r2SCAN predicts that Pd<sub>7</sub>Al<sub>2</sub>Si<sub>2</sub> [Imm2] has a colour CIELAB (L*) of 78, a colour CIELAB (a*) of 0.00, a colour CIELAB (b*) of 4 and a colour CIELAB (C*) of 4.
r2SCAN gives ScMn<sub>7</sub>Fe<sub>5</sub> [Cm] a nearest neighbours (Fe–Fe) of 2.37 Å, a nearest neighbours (Mn–Mn) of 2.43 Å, a nearest neighbours (Mn–Fe) of 2.47 Å and a nearest neighbours (Sc–Mn) of 2.87 Å.
r2SCAN predicts that Hf3ZrC2Sb2 [P3m1] has a permittivity at 633 nm (ε1) of -4.8 and a permittivity at 633 nm (ε2) of 20.
r2SCAN gives Ta<sub>5</sub>W<sub>4</sub>Ru [P4/mmm] an electrons per atom (filled shells, Ta 5d) of 3.9, a band centre from the Fermi level (filled shells, Ta 5d) of -2.45 eV, an electrons per atom (filled shells, W 5d) of 5.0, a band centre from the Fermi level (filled shells, W 5d) of -2.17 eV, an electrons per atom (filled shells, Ru 4d) of 7.3 and a band centre from the Fermi level (filled shells, Ru 4d) of -3.22 eV.
r2SCAN+U predicts that mullite-type BiMn<sub>2</sub>O<sub>5</sub> has a bulk modulus of 145 GPa. As measured, it has a bulk modulus of 138 GPa (synchrotron powder XRD in diamond anvil cell).
r2SCAN predicts that Li<sub>14</sub>Cu<sub>2</sub>S<sub>9</sub> [P-3] has a site moments (Cu) of 0.39 μB.
r2SCAN+rVV10 predicts that C8H6CaO5 [P21/c] has a calculated band gap of 3.94 eV.
r2SCAN+rVV10 gives La<sub>2</sub>IrS [R-3m] a reflectance (450 nm) of 40 %, a reflectance (550 nm) of 36 %, a reflectance (633 nm) of 35 % and a reflectance (650 nm) of 33 %.
r2SCAN gives TaNb<sub>4</sub>W<sub>3</sub> [Pmna] a unscreened plasma energy of free electrons of 7.62 eV, a lowest plasmon of 10.49 eV, a plasmonic quality −ε1/ε2 at 633 nm of 0.10, a sunlight absorbed by an opaque piece of 33 %, a daylight through a 10 nm film of 20 % and a width of hyperbolic range of 0.00 eV.
r2SCAN predicts that Sc<sub>2</sub>ZrIr [Pnma] has a mean Bader basin volume (Sc) of 13.2 Å³, a mean Bader basin volume (Zr) of 24.2 Å³ and a mean Bader basin volume (Ir) of 36.0 Å³.
r2SCAN predicts that TlSc(CO<sub>3</sub>)<sub>2</sub> [C2/c] has an energy of formation of -2.03 eV per atom.
r2SCAN gives La<sub>2</sub>Pd<sub>5</sub>Au<sub>12</sub> [R-3m] a reflectance (450 nm) of 53 %, a reflectance (550 nm) of 55 %, a reflectance (633 nm) of 55 % and a reflectance (650 nm) of 55 %.
r2SCAN gives Ba2Pd3Al9 [C2/c] a mean Bader charge (Ba) of 0.96 e, a mean Bader charge (Pd) of -2.57 e and a mean Bader charge (Al) of 0.64 e.
r2SCAN gives beta-Zn2V2O7 [C2/m] a calculated least direct gap of 2.61 eV.
r2SCAN+U predicts that MnTi<sub>2</sub>O<sub>5</sub> [C2/c] has an elastic constant (C44) of 71.1 GPa, an elastic constant (C55) of 75.8 GPa, an elastic constant (C66) of 72.7 GPa, an elastic constant (C15) of 4.9 GPa, an elastic constant (C25) of 16.0 GPa and an elastic constant (C35) of -13.3 GPa.
r2SCAN+U predicts that CsCrAs<sub>2</sub>O<sub>7</sub> [P2<sub>1</sub>/c] has a volume of 15.2 Å³ per atom. When CsCrAs2O7 (P21/c) is measured, the volume is 15.05 Å³/atom (293 K, diffraction).